DFT-PBEsol gives a neutral Zr vacancy in ZrTiSi4 (Amm2) (30-atom cell) a N(E) within ~0.4 eV of EF of 0.270 states/eV per atom.

PET-OMAD-S (machine-learned potential) gives HgAlInSe4 (C2, no. 5) a HgIn2Se4–HgAl2Se4 mixing energy (I-4 endmembers as reference) of 0.737 meV atom⁻¹.

DFT-PBE gives neutral antisite As on the Ga sublattice (AsGa) (site 5 of 5) in Ga5AlPAs5 (Pm, no. 6) (supercell size: 24 atoms, reference: pure elements) a ΔEf of 1.91 eV.

HSE06@PBE predicts that Ga6PN5 (P31m, no. 157) has a calculated Eg of 2.45 eV.

DFT (LDA) gives Li4Br3Cl (Pm-3m, no. 221) a hole effective mass (harmonic mean over directions) of 0.993 m₀, an isotropic shear modulus μ (Hill approximation) of 22.73 GPa, an aggregate Young's modulus Y (VRH) of 56.00 GPa, a LiCl–LiBr mixing energy (Fm-3m endmembers as reference) of 11.77 meV atom⁻¹, a polycrystalline Poisson's ratio ν (Hill average) of 0.232 and a longitudinal wave velocity of the polycrystalline aggregate of 4.321 km s⁻¹.

DFT-PBE gives the (100) surface of Mg4PdZn (C2/m) (10.1 Å film) a surface formation energy of 0.70 J/m^2.

rSCAN predicts that HfZr2W3N6 (P3, no. 143) has a N(E) within ~0.4 eV of EF of 0.155 states/eV per atom.

PET-OMat-S (machine-learned potential) predicts that Ag2NiSn(1 0 0) surface (Pmn21, no. 31) (film 6.8 angstroms in thickness) has a surface formation energy of 0.70 J/m^2.

DFT-PBE predicts that PdNiZn2 (Pmmm, no. 47) has a N(E) within ~0.2 eV of EF of 0.284 states/eV per atom, a Fermi velocity averaged over the Fermi surface of 7.873 10⁵ m/s, an isotropic shear modulus μ (Hill approximation) of 58.05 GPa, an aggregate Young's modulus Y (VRH) of 153.5 GPa, a polycrystalline Poisson's ratio ν (Hill average) of 0.322 and a longitudinal wave velocity of the polycrystalline aggregate of 4.890 km s⁻¹.

WC gives the (001) surface of Ni (Fm-3m) (5.2 Å film) a net magnetic moment μ of 0.70 μ_B/atom.

PBEsol+D3(BJ) gives Ga2PAs (R3m, no. 160) a calculated largest energy gap near the Fermi level of 1.092 eV and a calculated energy of the lowest unoccupied state relative to the highest occupied state of 1.092 eV. When Ga2PAs (alloy, F-43m) is measured, the band gap is 2.0 eV (300 K).

DFT-PBE predicts that CoNiSi2(1 1 0) surface (Pmm2, no. 25) (film 4.4 angstroms in thickness) has a surface formation energy of 1.27 J/m^2.

DFT (LDA) predicts that PdNiSi2 (Pmn21, no. 31) (remark: doubtful: it includes the strain energy of another functional's geometry) has a formation enthalpy of -0.54 eV atom⁻¹.

DFT-PBE gives Ca3Ag (Pm-3m, no. 221) (remark: doubtful: the cell and its end members may not have kept one structure) a mixing energy relative to Ca and Ag in the Fm-3m structure of -48.66 meV atom⁻¹.

SevenNet-0 (machine-learned potential) gives ScHgGaO4(11-20) surface (R3m, no. 160) (film 6.7 angstroms in thickness) a surface formation energy of 0.50 J/m^2.

DFT-PBEsol predicts that Sn2HfGe3Si2O16 (Pmm2, no. 25) has a formation enthalpy of -2.17 eV atom⁻¹.

DFT-PBEsol gives a Ge substitutional on Sb (GeSb) in InAlSb2 (P-4m2, no. 115) (1 out of 16) (remark: doubtful) a ΔE_sub of 0.61 eV.

SCAN predicts that neutral antisite Al on the B sublattice (AlB) in AlBN2 (P-4m2, no. 115) (supercell size: 32 atoms, reference: pure elements) (remark: doubtful: it includes the strain energy of another functional's geometry) has a ΔEf of -1.64 eV.

DFT (LDA) predicts that CuPt-ordered GaAlAs2 has a calculated lowest direct band-gap energy E_dir of 0.680 eV.

DFT-PBEsol predicts that a film with its surfaces parallel to the (10-10) planes of GaN (thickness ≈ 8 Å) has a calculated Eg of 1.64 eV.

AM05 gives CoFe(0 1 0) surface (P21/m, no. 11) (film 5.9 angstroms in thickness) a workfunction of 4.70 eV.

DFT-PBEsol predicts that Ga2AlN3 (Cmc21, no. 36) has a calculated largest energy gap near the Fermi level of 2.604 eV and a calculated energy of the lowest unoccupied state relative to the highest occupied state of 2.604 eV. Experiment gives Ga2AlN3 (alloy, P63mc) a band gap of 4.09 eV (film, photoluminescence peak).

CHGNet 0.3.0 (machine-learned potential) gives K2NaAlAs2(0 1 0) surface (Ibam, no. 72) (film 7.6 angstroms in thickness) a surface formation energy of -0.02 J/m^2.

HSEsol predicts that hexagonal delafossite ScCuO2 has a calculated lowest direct band-gap energy E_dir of 3.704 eV. In the lab, ScCuO2 (3-layer polytype, R-3m) shows an optical gap of 3.88 eV (powder, UV-vis absorption spectra).